Computed values

In₃SbP₂ (#119), under biaxial strain of -1% in the (110) plane by PET-OMat-S (machine-learned potential) → lowest optical phonon frequency at Γ (imaginary shown as negative) 41.50 cm^-1
Sc3InAl2N6 (C2) by rSCAN (remark: doubtful: it includes the strain energy of another functional's geometry) → ΔEf -1.45 eV per atom
Bi₃SbS₃Te₃ (#160), ε = +2% along [11̄00], all other strain components zero by PBE+D3(BJ) (remark: doubtful: the k-points may have missed a band edge, or a crossing of bands) → hole conductivity effective mass (directional harmonic mean) 0.424 m₀
BaCaTi₂O₆ (#38), at the lattice parameters of BaSrTi₂O₆ by GGA-PBEsol (remark: doubtful) → hole conductivity effective mass (directional harmonic mean) 1.230 m₀
Zr₄AlN₃ (#194) by GGA-PBE → lowest optical phonon frequency at Γ (imaginary shown as negative) 49.95 cm^-1
CuGaOTe (#156), 3 GPa by SCAN → DOS near EF (about ±0.2 eV) 0.442 states/eV per atom, Fermi velocity averaged over the Fermi surface 4.846 10⁵ m/s
Sr₂HfTiO₆ (#99) by GGA-PBEsol → V/N 12.9 Å^3/atom
4H-Ge by LDA (remark: doubtful: the gap is so narrow that the bands may be crossed or inverted) → calculated minimum direct energy gap 0.107 eV
simple cubic Si, under biaxial strain of +1% in the (111) plane by GGA-PBEsol → calculated bandgap 0.00 eV; vs expt.: unstrained Si (Fd-3m): band gap = 1.12 eV (298 K)
SiC (#12) by GGA-PBEsol → V/N 10.8 Å^3/atom; vs expt.: SiC (R3m): volume = 10.35 Å³/atom (diffraction)
CoNiSi₄ (#141), ε_[110] = +0.8%, uniaxial by GGA-PBE → mean transverse normal strain -0.214 %
GeSi₄ (#8), under biaxial strain of -0.5% in the (100) plane by PET-OMat-S (machine-learned potential) → strain energy 0.632 meV per atom, avg. in-plane stress (+ = tension) -0.950 GPa
WZrS3Se (P3m1) by GGA-PBE → DOS near EF (about ±0.2 eV) 0.283 states/eV per atom
tetragonal CaTiO3 (I4/mcm), -1.2% biaxial strain in the (001) plane by GGA-PBE → calculated minimum direct energy gap 2.298 eV; vs expt.: unstrained CaTiO3 (orthorhombic perovskite, Pnma): smallest direct gap = 3.5 eV (Gamma-Gamma, approximate)
MgZn4SeTe4 (Imm2), +2.4% uniaxial strain along [001], other dimensions held by PET-MAD-S 1.6+D3(BJ) (machine-learned potential) → strain energy 3.447 meV per atom, stress along the uniaxial loading direction (positive for tension) 1.620 GPa
TiMoAl₂ (#38) by SCAN → DOS near EF (about ±0.4 eV) 0.653 states/eV per atom